Computed values

compound	symmetry	system	functional	remark	result	measured
HfPdCu	I4mm	(110) facet, 9.5 Å film	r²SCAN+SOC	doubtful: it includes the strain energy of another functional's geometry	surface formation energy 1.71 J/m2	-
PtCu$_{6}$	R-3	(11-20) facet, 10.2 Å film	HSEsol	-	computed E$_{gap}$ 0.00 eV	-
InGaB$_{2}$As$_{3}$Sb	P1	-	DFT (r2SCAN)	-	atomic volume 20.3 Å³ per atom	-
YRh4Ga2Al	R-3m	(10-10) surface, 3.7 Å film	DFT (r2SCAN)	-	surface formation energy 1.83 J/m2	-
Pd$_{3}$S	Cmcm	Mo$_{Pd}$ (10-fold site), 1 in 24	DFT (PBEsol)	-	density of states within about 0.4 eV of the Fermi energy 0.560 states/eV per atom	-
ε-InSe	P-6m2	Cu substituting for In (site 2 of 2), 1 in 16	rVV10	doubtful	ΔE$_{sub}$ 1.29 eV	-
TeSeO$_{4}$	Pmc2$_{1}$	-	HSE06+D3	-	atomic volume 15.1 Å³ per atom	TeSeO4 (P1): volume 15.14 Å³/atom (diffraction)
ordered In$_{0.5}$Al$_{0.5}$P$_{0.25}$Sb$_{0.75}$	P1	Si$_{Sb}$ (site 1 of 3), 1 in 12	DFT-LDA	-	ΔE$_{sub}$ 1.16 eV	-